{"compound": "SiGe5N8", "space_group": "Pm", "system": "neutral N vacancy (site 2 of 8), 28-atom cell", "method": "PBEsol", "net spin moment of the cell [μB]": 1, "largest spin moment on one atom [μB]": 0.072}
{"compound": "Fe1 Ni4", "space_group": "I4/m", "system": "neutral missing iron atom (VFe), simulation box of 30 atoms", "method": "PBE", "density of states within about 0.4 eV of the Fermi level [states/eV per atom]": 1.208, "spin polarisation near the Fermi level [%]": -62.54, "net spin moment of the cell [μB]": 29.3, "largest spin moment on one atom [μB]": 2.829}
{"compound": "S7 Se1 Sn2 Zr2", "space_group": "Cm", "system": "phosphorus-on-sulfur substitution (PS) (site 5 of 5), 1 out of 14", "method": "PBE", "net spin moment of the cell [μB]": 1, "largest spin moment on one atom [μB]": 0.401}
{"compound": "Ge1 Pd3 Si2 W3", "space_group": "P-6", "method": "r2SCAN", "remark": "doubtful: it includes the strain energy of another functional's geometry", "formation energy [eV per atom]": -0.04}
{"compound": "CuAl3", "space_group": "C2/m", "system": "(010) surface, 5.6 Å film", "method": "PBEsol", "surface energy [J/m²]": 1.16}
{"compound": "Al1 As3 Ga2", "space_group": "Cc", "method": "MS2", "calculated band gap [eV]": 1.39}
{"compound": "Ta2NbWO8", "space_group": "Pmmm", "method": "PBEsol", "formation energy [eV per atom]": -2.48}
{"compound": "Hf3 Se4 Te4 Zr1", "system": "2D sheet", "method": "PBE", "work function [eV]": 4.79}
{"compound": "(11-20)-oriented Al1 Si2 Sr1 Zn1 surface", "space_group": "P3m1", "system": "film thickness 4.2 Å", "method": "PBE", "surface energy [J/m²]": 0.76}
{"compound": "(110)-oriented zircon-type ScPO4 surface", "system": "film thickness 9.3 Å", "method": "PBEsol", "calculated smallest direct gap [eV]": 4.290}
{"compound": "NbMoS2Se2", "space_group": "P-6m2", "system": "Bi substituting for Mo, 1 in 4", "method": "r2SCAN+rVV10", "remark": "doubtful: it includes the strain energy of another functional's geometry", "substitution energy [eV]": 5.06}
{"compound": "Bi1 Sb7 Te12", "space_group": "R3m", "system": "2D sheet, 2-layer slab", "method": "PBE+D3(BJ)", "ionization potential [eV]": 4.66}
{"compound": "(11-20)-oriented As1 Br1 Cr1 Cu1 surface", "space_group": "R3m", "system": "film thickness 7.4 Å", "method": "PBE", "mean distance to the nearest neighbour [Å]": 2.403, "distance between the film's outermost nuclei [Å]": 6.409, "shortest distance between two atoms [Å]": 2.371}
{"compound": "NbSiC2", "space_group": "R3m", "method": "PET-MAD-S 1.6 (machine-learned potential)", "shear modulus (Hill average) [GPa]": 98.15, "Young's modulus (Hill average) [GPa]": 252.8, "elastic constant C11 [GPa]": 352.8, "elastic constant C12 [GPa]": 78.27, "elastic constant C13 [GPa]": 136.4, "elastic constant C33 [GPa]": 391.8}
{"compound": "Pt1 Se1 Te1", "space_group": "P3m1", "system": "2D sheet, 2-layer slab", "method": "optB88-vdW", "remark": "doubtful", "work function [eV]": 5.29}
{"compound": "TiGeO4", "space_group": "P-421m", "system": "(001) surface, 5.9 Å film", "method": "PBE", "calculated smallest direct gap [eV]": 2.798}
{"compound": "Cu1 Zr2", "system": "(001) surface slab, ~11 Å thick, outermost Zr replaced by Al", "method": "optB86b-vdW", "work function [eV]": 4.23}
{"compound": "Y3Si2I", "space_group": "P-3m1", "system": "(11-20) surface, 6.2 Å film", "method": "PBE", "remark": "doubtful: it includes the strain energy of another functional's geometry", "surface energy [J/m²]": 1.22}
{"compound": "FeCl3", "system": "sheet", "method": "LAK", "ionization potential [eV]": 8.15}
{"compound": "antifluorite Li2S", "lab value": "volume = 15.62 Å³/atom (diffraction)", "method": "MS2", "volume [Å³ per atom]": 15.2}
{"compound": "(010)-oriented Bi3 Sb1 Se2 Te4 surface", "space_group": "Cm", "system": "film thickness 6.4 Å", "method": "PBEsol", "surface energy [J/m²]": 0.51}
{"compound": "As1 Au6 P1 S6", "space_group": "R3", "method": "PET-MAD-S 1.6 (machine-learned potential)", "shear modulus (Hill average) [GPa]": 9.01, "Young's modulus (Hill average) [GPa]": 24.53, "highest zone-centre vibration of the computed cell [cm⁻¹]": 416.2, "energy of mixing from Au3PS3 and Au3AsS3 in the R3c structure [meV/atom]": 0.900, "Poisson's ratio (Hill average)": 0.362, "longitudinal speed of sound in a polycrystal [km/s]": 2.287}
{"compound": "BeZnO2", "space_group": "P3m1", "system": "(11-20) surface, 8.9 Å film", "method": "PBE", "ionization potential [eV]": 5.96}
{"compound": "As2 Mg1 Sn1", "space_group": "R3m", "method": "PBEsol", "formation energy [eV per atom]": -0.21}